monoclinic SrCaTi2F10 (C2, No. 5) by LDA => largest spin moment on one atom 0.800 μB
rhombohedral SrCrF6 (R-3, No. 148) by r²SCAN => largest spin moment on one atom 1.723 μB
tetragonal Sr2MnSnO6 (I4/m, No. 87), -1.2% biaxial strain in the (001) plane by HSE06 => largest spin moment on one atom 2.711 μB, energy relative to the unstrained cell 3.612 meV/atom, mean in-plane stress, positive in tension -4.070 GPa
monoclinic La2CrMoO8 (C2, No. 5), +1% uniaxial strain along [001] by PBEsol => largest spin moment on one atom 1.413 μB, energy relative to the unstrained cell 0.172 meV/atom, uniaxial stress, positive in tension 0.327 GPa
wolframite-type NiMoO4 (P2/c, No. 13), -1% biaxial strain in the (010) plane by PBEsol (remark: not the ground state) => largest spin moment on one atom 1.470 μB, energy relative to the unstrained cell 1.840 meV/atom, mean in-plane stress, positive in tension -2.891 GPa; vs observed: unstrained NiMoO4 (C2/m): ordered moment = 1.45 μB (for Ni, 1.5 K, neutron powder diffraction)
tetragonal La2FeAlO6 (I4/m, No. 87), +3% biaxial strain in the (001) plane, other dimensions held by HSE06 (remark: not the ground state; doubtful: two programs disagree under PBEsol) => largest spin moment on one atom 4.153 μB, energy relative to the unstrained cell 24.80 meV/atom
trigonal Gd2O2S (P-3m1, No. 164), on the lattice of Er2O2S by r²SCAN => largest spin moment on one atom 6.834 μB; vs observed: unstrained Gd2O2S (P-3m1): ordered moment = 6.78 μB (powder, for Gd, 1.8 K, magnetisation plateau above 12 T)
trigonal Nb2V2Au3 (P3m1, No. 156) by r²SCAN (remark: not the ground state; doubtful: two programs disagree under PBEsol) => largest spin moment on one atom 2.420 μB
VSnS2Se2 (P-3m1), +2% biaxial strain in the (0001) plane, other dimensions held by HSEsol => largest spin moment on one atom 1.435 μB
rhombohedral NaFePb2O6 (R3, No. 146) by HSE06 => largest spin moment on one atom 2.687 μB
monoclinic Rb4IrO4 (C2/m, No. 12) by r2SCAN+rVV10 => largest spin moment on one atom 1.353 μB
monoclinic YMoO4 (C2/c, No. 15) by r²SCAN (remark: doubtful: two programs disagree under PBEsol) => largest spin moment on one atom 0.554 μB
rhombohedral ZnCrF6 (R-3, No. 148) by PBEsol => largest spin moment on one atom 1.707 μB
CrTi2SiC4 (P3m1) by TM => largest spin moment on one atom 1.906 μB
Mg3NiO4 (Pm-3m), +3% uniaxial strain along [110], other dimensions held by r2SCAN+rVV10 => largest spin moment on one atom 1.579 μB, energy relative to the unstrained cell 8.707 meV/atom, uniaxial stress, positive in tension 9.888 GPa
tetragonal HfV2O4 (I41/amd, No. 141) by r²SCAN => largest spin moment on one atom 2.141 μB
orthorhombic K2V2Br5Cl (Amm2, No. 38), on the lattice of Rb2V2Br5Cl by r2SCAN+rVV10 => largest spin moment on one atom 2.607 μB
rhombohedral KFe2IO6 (R3, No. 146) by r2SCAN+rVV10 => largest spin moment on one atom 3.861 μB
YbNi4Zn (F-43m), on the lattice of YbNi4Au by PBEsol => largest spin moment on one atom 0.215 μB
Cu2NiPt (P4/mmm), on the lattice of Cu2NiCo by PBEsol+SOC => largest spin moment on one atom 0.000 μB
hexagonal PrHI2 (P63/mmc, No. 194) by SCAN+rVV10 => largest spin moment on one atom 1.988 μB
tetragonal FeGa2S4 (P-42m, No. 111), on the lattice of FeGa2Se4 by LAK => largest spin moment on one atom 3.518 μB
SrCoS2O8 (C2/m) by LDA+U => largest spin moment on one atom 2.734 μB
tetragonal Tl2MnSnS4 (I-42m, No. 121) by r2SCAN+rVV10 (remark: doubtful: the result may have an error that comes from the set-up or the analysis) => largest spin moment on one atom 4.389 μB
chalcopyrite AgFeSe2 (I-42d) by PBEsol => largest spin moment on one atom 2.990 μB
tetragonal K2FeGeTe4 (I-42m, No. 121), +0.5% uniaxial strain along [001] by PBEsol => largest spin moment on one atom 3.240 μB, energy relative to the unstrained cell 0.133 meV/atom, uniaxial stress, positive in tension 0.271 GPa
SrNiP (P-6m2), on the lattice of SrPtP by PBEsol (remark: doubtful) => largest spin moment on one atom 0.000 μB
triclinic La2YMoO6 (P1, No. 1) by HISS (remark: not the ground state) => largest spin moment on one atom 2.058 μB, energy of mixing from Y3MoO6 and La3MoO6 in the R-3 structure 12.26 meV/atom
tetragonal AgMn2InTe4 (I-42m, No. 121), +0.75% biaxial strain in the (001) plane by MS0 => largest spin moment on one atom 4.348 μB, energy relative to the unstrained cell 0.478 meV/atom, mean in-plane stress, positive in tension 0.381 GPa
cubic ErPdBi (F-43m, No. 216) by HSE06 => largest spin moment on one atom 3.022 μB
rhombohedral NiF3 (R-3c, No. 167) by TM => largest spin moment on one atom 0.890 μB
ilmenite-type MnNiO3, -3% biaxial strain in the (0001) plane, other dimensions held by HSE06 => largest spin moment on one atom 2.602 μB, energy relative to the unstrained cell 29.76 meV/atom, mean in-plane stress, positive in tension -18.09 GPa; vs observed: unstrained MnNiO3 (R-3): ordered moment = 2.2 μB (for Mn, neutron diffraction)